Q: What does MACE-MPA-0 (machine-learned potential) give for monoclinic Ag3 I4 Li1 (space group C2/m)?
A: The atomic volume is 29.1 Å³ per atom.

Task: estimate the MACE-MPA-0 (machine-learned potential) result for NaLi2H3 (space group P-3m1) (+2% uniaxial strain along [11-20]).
Answer: atomic volume 10.2 Å³ per atom

Task: estimate the PBEsol result for trigonal Hg3 S1 Te2 (space group P3m1).
Answer: atomic volume 31.5 Å³ per atom

Task: estimate the EAM (force field) result for tetragonal Al1 Cu1 Pt2 (space group P4/mmm) (uniaxially strained by -1.5% along [110]) (remark: doubtful: it relaxed to a cell whose proportions differ from the given one's by over 8%).
Answer: atomic volume 13.9 Å³ per atom

Q: What does PBE give for rhombohedral Fe3 O6 Te1 (space group R3)?
A: The atomic volume is 11.4 Å³ per atom.

Task: estimate the Stillinger-Weber (force field) result for wurtzite CdTe (space group P63mc) (started as Cmc21).
Answer: atomic volume 34.4 Å³ per atom
Experimentally, CdTe (F-43m) has a volume of 34.01 Å³/atom (diffraction).

Task: estimate the PET-OMAD-S (machine-learned potential) result for cubic Na3Sb (space group Fm-3m).
Answer: atomic volume 25.9 Å³ per atom
In the lab, Na3Sb (P63/mmc) shows a volume of 29.48 Å³/atom (diffraction).

Q: What does PBE give for 2H-ScCuO2 (space group P6_3/mmc) (under biaxial strain of +1.6% in the (0001) plane)?
A: The atomic volume is 13.4 Å³ per atom.
In experiments on unstrained ScCuO2 (P63/mmc), the volume is 12.74 Å³/atom (290 K, diffraction).